Simulation summary

PET-MAD-S 1.6 (machine-learned potential) predicts that ScInN2 (R-3m) (+1.6% uniaxial strain along [0001]) has a volume per atom of 12 Å^3/atom.

PBE gives C3Sn3N8 (P-6) (at 10 GPa) a volume per atom of 10 Å^3/atom.

PET-MAD-S 1.6 (machine-learned potential) predicts that NbTaO5 (No. 31) (+0.8% (001) biaxial strain) has a volume per atom of 14 Å^3/atom.

PBEsol predicts that ordered In0.75Ga0.25N (No. 156) has a volume per atom of 14 Å^3/atom.

LDA predicts that ordered Ge0.5Si0.5C (No. 160) has a volume per atom of 14 Å^3/atom.

PBEsol predicts that ZnHg3Cd2Te6 (No. 156) (P3m1-ordered, unlike-pair fraction 10%) has a volume per atom of 33 Å^3/atom.

r2SCAN predicts that hexagonal GaInO3 (No. 194) has a volume per atom of 12 Å^3/atom. In the lab, it shows a volume of 11.42 Å³/atom (diffraction).

revPBE predicts that InGa (Pm-3m) has a volume per atom of 24 Å^3/atom.

PBEsol predicts that ordered CdS0.2Se0.8 (No. 160) has a volume per atom of 28 Å^3/atom.

MACE-MPA-0 (machine-learned potential) predicts that PtFeO3 (No. 63) (under an applied pressure of 4 GPa) has a volume per atom of 11 Å^3/atom.

PBE predicts that wolframite nickel tungsten oxide (-1.5% (001) biaxial strain) has a volume per atom of 11 Å^3/atom. When unstrained NiWO4 (P2/c) is measured, the volume is 10.65 Å³/atom (diffraction).

PET-OMat-S (machine-learned potential) gives NbZr4CrN6 (No. 164) a volume per atom of 11 Å^3/atom.